{"formula": "SnHfSe2Te2", "sg": "P-3m1", "case": "uniaxially strained by -3.6% along [0001], zero transverse strain", "xc": "r²SCAN+D3(BJ)", "remark": "without LO-TO splitting", "highest-frequency Γ mode without LO–TO splitting [cm-1]": 246}
{"formula": "Ag4Ru", "sg": "R-3m", "case": "lattice fixed to that of RuPt4", "xc": "MACE-MPA-0 (machine-learned potential)", "lowest optical phonon frequency at Γ (imaginary shown as negative) [cm-1]": 54.98}
{"formula": "Sn2GeSe2S", "sg": "Cm", "xc": "r²SCAN", "remark": "doubtful: it relaxed to a cell whose proportions differ from the given one's by over 8%", "ΔEf [eV/atom]": -0.33}
{"formula": "CuMnSrP2", "sg": "I-4m2", "xc": "r²SCAN", "remark": "not the ground state; doubtful", "V/N [Å³ per atom]": 18.8}
{"formula": "CaSb2SnO6", "sg": "R3", "xc": "r²SCAN", "remark": "doubtful", "calculated minimum direct band gap [eV]": 3.905}
{"formula": "InSc2Li", "sg": "Cmcm", "xc": "HSE", "average DOS within approximately ±0.2 eV of the Fermi level [states/eV per atom]": 0.390, "Voigt–Reuss–Hill shear modulus [GPa]": 37.00, "Hill-averaged Young's modulus [GPa]": 91.52, "Poisson's ratio (Hill)": 0.237, "speed of sound (longitudinal, polycrystalline) [km s⁻¹]": 5.132, "transverse elastic wave velocity in the polycrystal [km s⁻¹]": 3.014}
{"formula": "YCdRbF6", "sg": "P312", "xc": "SevenNet-0 (machine-learned potential)", "lowest optical phonon frequency at Γ (imaginary shown as negative) [cm-1]": 67.29}
{"formula": "AgNaGe2H6", "sg": "Pm", "xc": "r²SCAN", "effective mass of electrons [m_0]": 0.47}
{"formula": "Sc4PSe3", "sg": "Pm-3m", "case": "+1% (111) biaxial strain", "xc": "HSE03", "V/N [Å³ per atom]": 19.9}
{"formula": "Nb5Cu", "sg": "Cmmm", "xc": "SG4", "average DOS within approximately ±0.2 eV of the Fermi level [states/eV per atom]": 1.056}
{"formula": "Hg5Mg2S7", "sg": "R3m", "case": "shear strain of +3% between the [0001] and [1-100] directions", "xc": "PET-OMAD-S (machine-learned potential)", "lowest optical phonon frequency at Γ (imaginary shown as negative) [cm-1]": 14.80}
{"formula": "Ta2BaS6", "sg": "P-31m", "xc": "TPSS", "ΔEf [eV/atom]": -1.20}
{"formula": "Al2Cu3Ag2", "sg": "C2/m", "case": "uniaxially strained by -3% along [001], zero transverse strain", "xc": "PET-MAD-S 1.6 (machine-learned potential)", "lowest optical phonon frequency at Γ (imaginary shown as negative) [cm-1]": 89.01}
{"formula": "SnRb2Cl6", "sg": "P-3m1", "experiment": "SnRb2Cl6 (Fm-3m): volume = 28.94 Å³/atom (diffraction)", "xc": "SOGGA", "V/N [Å³ per atom]": 28.7}
{"formula": "AlPO4", "sg": "I-4", "experiment": "volume = 12.94 Å³/atom (diffraction)", "xc": "r²SCAN", "V/N [Å³ per atom]": 15.4}
{"formula": "MoV2TiO6", "sg": "R3", "case": "-1.2% (11-20) biaxial strain", "xc": "MS-B86bl", "remark": "doubtful", "net spin moment [μB/atom]": 0.20}
{"formula": "AgNb8", "sg": "I4/mmm", "case": "+0.5% (001) biaxial strain", "xc": "r²SCAN", "remark": "without LO-TO splitting", "highest-frequency Γ mode without LO–TO splitting [cm-1]": 224}
{"formula": "SnHgS2", "sg": "R-3m", "xc": "SCAN0", "V/N [Å³ per atom]": 26.4}
{"formula": "Al2CuV", "sg": "P4/mmm", "xc": "r²SCAN", "ρ(300 K) [micro-ohm cm]": 9.3}
{"formula": "Ni2Au", "sg": "I4/mmm", "xc": "HSE", "remark": "doubtful: the cell isn't fully relaxed", "V/N [Å³ per atom]": 13.9}
{"formula": "AlFe2La2SiC", "sg": "Cm", "xc": "r²SCAN", "ΔEf [eV/atom]": -0.36}
{"formula": "Cs2SiCl5I", "sg": "I4mm", "xc": "AM05", "harmonic mean of the directional hole effective masses [m_0]": 1.160}
{"formula": "Cd4SnS5", "sg": "I4/mmm", "xc": "HSE", "ΔEf [eV/atom]": -0.58}
{"formula": "NbAlO4", "sg": "Cmmm", "xc": "r²SCAN+rVV10", "effective mass of electrons [m_0]": 0.91}
{"formula": "ordered Cd0.75Zn0.25Se0.75Te0.25", "sg": "Pm", "case": "-2.4% (010) biaxial strain", "xc": "r²SCAN", "ΔE vs. the undeformed cell [meV atom⁻¹]": 7.499, "average in-plane stress (tensile positive) [GPa]": -1.684}
{"formula": "hexagonal diamond Si", "sg": "P6_3/mmc", "experiment": "Si (Fd-3m): volume = 20.02 Å³/atom (300 K, diffraction)", "xc": "r²SCANh", "V/N [Å³ per atom]": 20.1}
{"formula": "Ag2KSbSe4", "sg": "I-42m", "case": "+0.5% (100) biaxial strain", "xc": "GGA-PBEsol", "average DOS within approximately ±0.2 eV of the Fermi level [states/eV per atom]": 0.035, "ΔE vs. the undeformed cell [meV atom⁻¹]": 0.094, "average in-plane stress (tensile positive) [GPa]": 0.105}
{"formula": "ZrTaHfSi6", "sg": "P2", "case": "lattice fixed to that of HfTaVSi6", "xc": "r²SCAN", "electron-phonon coupling strength λ": 0.254, "average distance an electron travels between collisions at 300 K [nm]": 17.20}
{"formula": "Sn3Si2Ge2C3", "sg": "Cm", "xc": "r²SCAN+D3(BJ)-ATM", "average DOS within approximately ±0.4 eV of the Fermi level [states/eV per atom]": 0.168}
{"formula": "Al2Ti6C", "sg": "Fm-3m", "xc": "DFT-LDA", "average DOS within approximately ±0.2 eV of the Fermi level [states/eV per atom]": 1.550, "largest on-site spin moment [μB]": 0.000, "near-EF spin polarization [%]": -17.04}
{"formula": "ordered Sc0.5Ga0.5N", "sg": "R3m", "case": "lattice fixed to that of ScAlN2", "xc": "r²SCAN", "remark": "without LO-TO splitting", "highest-frequency Γ mode without LO–TO splitting [cm-1]": 739}
{"formula": "NiLaB2", "sg": "Amm2", "xc": "HSE", "ΔEf [eV/atom]": -0.24}